Pu4Se3S (Pm-3m); DFT (r2SCAN); average volume per atom: 25.4 Å3/atom
CdMg₂ZnTe₄ (Pmm2); PET-OMat-S (machine-learned potential); average volume per atom: 33.7 Å3/atom
ZnO (Pnma); DFT-PBEsol; average volume per atom: 12.1 Å3/atom; vs experimental value: ZnO (P63mc): volume 11.90 Å³/atom (293 K, diffraction)
HfU3N4 (Pm-3m); hybrid DFT (HSE06) (remark: doubtful); average volume per atom: 13.6 Å3/atom
Ra₂AsI (R3̄m); hybrid DFT (HSE06); average volume per atom: 46.1 Å3/atom
Sc₃NiIn₂ (P4/mmm); MACE-MPA-0 (machine-learned potential); average volume per atom: 20.3 Å3/atom
CuAlSe₂ (R3m); r²SCAN+rVV10; average volume per atom: 21.6 Å3/atom; vs experimental value: CuAlSe2 (I-42d): volume 21.54 Å³/atom (diffraction)
Mg₃Y₃Au₂Ag (P6̄2m); HSEsol+SOC; average volume per atom: 22.3 Å3/atom